Simulation summary

Crystal; Space group; System; Theory; Bulk modulus K [GPa]; observed
Pb2MgS2Se; P-3m1, no. 164; -; GGA-PBEsol; 63; -
NbIr2Al; P4/mmm, no. 123; -; PET-OMAD-S (machine-learned potential); 240; -
AgMgPdSn; F-43m, no. 216; -; GGA-PBEsol; 102; -
rock-salt CaTe; Fm-3m; -; GGA-PBEsol; 41; bulk modulus = 42 GPa (powder)
rocksalt KH; -; -; GGA-PBEsol; 15; bulk modulus = 15.6 GPa (powder, high-pressure X-ray diffraction)
AlBN2; P-4m2, no. 115; -; GGA-PBEsol; 269; -
ordered AlP0.5Sb0.5; P-4m2, no. 115; -; GGA-PBEsol; 67; -
ordered Sc0.5In0.5N; R3m, no. 160; -; PET-OMAD-S (machine-learned potential); 137; -
antifluorite Rb2Se; -; -0.75% (001) biaxial strain; GGA-PBEsol; 16; -
rocksalt RbBr; -; -; GGA-PBE; 12; bulk modulus = 13 GPa (polycrystal, 298 K)
ordered Ta0.5Nb0.5B; P4/mmm, no. 123; -; PET-OMAD-S (machine-learned potential); 234; -
rutile GeO2; -; -; PET-OMAD-S (machine-learned potential); 228; bulk modulus = 259 GPa (single crystal, ultrasonics)